{"formula": "yttrium tritelluride (YTe₃)", "sg": "Cmcm", "xc": "DFT (PBEsol)", "longitudinal sound speed c_l [km/s]": 3.26, "S-wave velocity V_S [km/s]": 1.84, "Θ_D [K]": 186, "observed": "Debye temperature 183.8 K (single crystal, calorimetric, relaxation calorimetry)"}
{"formula": "MnGeP2", "sg": "I-42d", "xc": "r2SCAN meta-GGA", "cell length a [Å]": 5.578, "c lattice constant [Å]": 10.585}
{"formula": "Cr2O3", "sg": "R-3c", "xc": "rVV10", "ΔH_f [eV atom⁻¹]": -2.2, "observed": "formation enthalpy -1128.4 kJ/mol (hexagonal, 298 K)"}
{"formula": "C14 YOs₂", "xc": "vdW-DF2", "net magnetic moment μ [Bohr magnetons per atom]": 0.0}
{"formula": "Pb", "sg": "Fm-3m", "xc": "r2SCAN meta-GGA", "G_iso [GPa]": 10.9, "isotropic Young's modulus [GPa]": 30.2, "single-crystal elastic constant C11 [GPa]": 51.9, "single-crystal elastic constant C12 [GPa]": 41.2, "single-crystal elastic constant C13 [GPa]": 41.2, "single-crystal elastic constant C33 [GPa]": 51.9, "observed": "shear modulus 5.4 GPa (polycrystal, rolled), Young's modulus 16 GPa (fcc, 298 K), C11 49.66 GPa (fcc, single crystal, 296 K, adiabatic), C12 39 GPa (single crystal, 300 K)"}
{"formula": "tetragonal scheelite bismuth vanadium tetraoxide", "sg": "I4₁/a", "xc": "r2SCAN+rVV10, corrected for spin-orbit coupling", "calculated E_g (direct) [eV]": 2.31}
{"formula": "zinc-blende GaP", "sg": "F-43m", "xc": "SCAN", "remark": "without LO-TO splitting", "highest phonon wavenumber at q = 0 (without LO–TO splitting) [cm⁻¹]": 360, "observed": "highest zone-centre phonon 364.8 cm⁻¹ (far-infrared ellipsometry)"}
{"formula": "manganese thiophosphate (MnPS₃)", "sg": "C2/m", "xc": "MS2", "calculated energy band gap [eV]": 1.9, "observed": "optical gap 3.0 eV (monoclinic)"}
{"formula": "BaTiSi3O9", "sg": "P-6c2", "xc": "SCAN", "mean atomic volume [Å3/atom]": 13, "observed": "volume 13.31 Å³/atom (diffraction)"}
{"formula": "indium monophosphide (InP)", "case": "geometry: r2SCAN-rVV10", "xc": "HISS", "calculated E_g (direct) [eV]": 1.80, "observed": "band gap 1.3 eV (sphalerite)"}
{"formula": "monoclinic copper monoxide", "sg": "C2/c", "xc": "PBE+D3", "net magnetic moment μ [Bohr magnetons per atom]": 0.0}
{"formula": "titanium trisulphide (TiS₃)", "sg": "P2₁/m", "xc": "AM05", "remark": "it relaxed far from the starting structure", "cell length a [Å]": 4.932, "cell parameter along the b axis [Å]": 3.370, "c lattice constant [Å]": 12.576, "∠(a, c) [degrees]": 93.93, "observed": "a = 4.968, b = 3.401, c = 8.81 Å (295 K, powder X-ray diffraction, on the paper's own axes)"}
{"formula": "potassium hexaboride (KB₆)", "sg": "Pm3̄m", "xc": "r2SCAN+rVV10", "ΔH_f [eV atom⁻¹]": -0.1}
{"formula": "ZnWO4", "sg": "P2/c", "xc": "r2SCAN+D4", "longitudinal sound speed c_l [km/s]": 5.52, "S-wave velocity V_S [km/s]": 2.70, "Θ_D [K]": 404}
{"formula": "α-tellurium(IV) oxide", "sg": "P4₁2₁2", "xc": "r2SCAN+rVV10", "static relative permittivity": 22, "observed": "static permittivity 23.44 (paratellurite, single crystal, 300 K)"}
{"formula": "lead(II) chromate (PbCrO₄)", "sg": "P2₁/c", "xc": "PBE0", "cell length a [Å]": 6.838, "cell parameter along the b axis [Å]": 7.502, "c lattice constant [Å]": 8.823, "∠(a, c) [degrees]": 126.57, "observed": "b = 7.438 Å (single crystal, single-crystal X-ray diffraction, on the paper's own axes)"}
{"formula": "dithorium trisulfide (Th₂S₃)", "sg": "Pnma", "xc": "PET-OMat (a learned potential that was trained on PBE), at its own relaxed structure and not DFT's", "ΔH_f [eV atom⁻¹]": -2.0, "observed": "formation enthalpy -1083.7 kJ/mol (298 K)"}
{"formula": "Pb3Bi2S6", "sg": "Cmcm", "xc": "optB86b-vdW", "G_iso [GPa]": 18.2, "isotropic Young's modulus [GPa]": 49.2, "effective isotropic Poisson ratio": 0.348, "single-crystal elastic constant C11 [GPa]": 95.2, "single-crystal elastic constant C12 [GPa]": 42.0, "single-crystal elastic constant C13 [GPa]": 32.5}
{"formula": "dolerophanite (copper(II) oxysulfate)", "xc": "r2SCAN meta-GGA", "E_coh [eV atom⁻¹]": 4.18}
{"formula": "marcasite-type FeSe2", "sg": "Pnnm", "xc": "r2SCAN+D3", "spin contribution to the Fe magnetic moment [μB]": 0.00}
{"formula": "CeCo₃B₂", "sg": "P6/mmm", "xc": "vdW-DF-cx", "ΔH_f [eV atom⁻¹]": -0.5}
{"formula": "Cs2AgBiBr6", "sg": "Fm-3m", "xc": "DFT (PBEsol)", "bulk modulus B [GPa]": 27, "observed": "bulk modulus 27.3 GPa"}
{"formula": "rock-salt sodium bromide", "sg": "Fm3̄m", "xc": "OFR2", "bulk modulus B [GPa]": 25, "observed": "bulk modulus 19.6 GPa (adiabatic)"}
{"formula": "chalcopyrite zinc germanium diphosphide", "sg": "I4̄2d", "xc": "B3LYP", "bulk modulus B [GPa]": 73, "observed": "bulk modulus 79 GPa (energy-dispersive x-ray diffraction in a diamond anvil cell)"}
{"formula": "1T-zirconium(IV) selenide", "sg": "P3̄m1", "xc": "PBE0", "calculated energy band gap [eV]": 1.8, "observed": "band gap 1.18 eV"}
{"formula": "alpha-lithium iodate", "xc": "r2SCAN+D3", "ΔH_f [eV atom⁻¹]": -1.0, "observed": "formation enthalpy -503 kJ/mol (298 K)"}
{"formula": "cubic dithallium trioxide", "xc": "vdW-DF3-opt2", "cell length a [Å]": 10.677, "observed": "a = 10.59 Å (D5_3 (bixbyite type), diffraction)"}
{"formula": "B20 iron monosilicide", "xc": "PBE+D3", "longitudinal sound speed c_l [km/s]": 8.27, "S-wave velocity V_S [km/s]": 4.90, "Θ_D [K]": 734, "observed": "Debye temperature 515 K (calorimetric)"}
{"formula": "dirhodium trioxide (Rh₂O₃)", "sg": "R3̄c", "xc": "MACE-MPA-0 (a learned potential that was trained on PBE), at its own relaxed structure and not DFT's", "mean atomic volume [Å3/atom]": 11}
{"formula": "AlVTe₂O₈", "sg": "P2₁/c", "xc": "r2SCAN+rVV10, corrected for spin-orbit coupling", "ΔH_f [eV atom⁻¹]": -2.0}
{"formula": "Cd₄P₂I₃", "sg": "Pbca", "xc": "rev-vdW-DF2", "calculated energy band gap [eV]": 1.4}
{"formula": "bcc elemental sodium", "xc": "DFT (PBEsol)", "cell length a [Å]": 4.171, "observed": "a = 4.3 Å (298 K)"}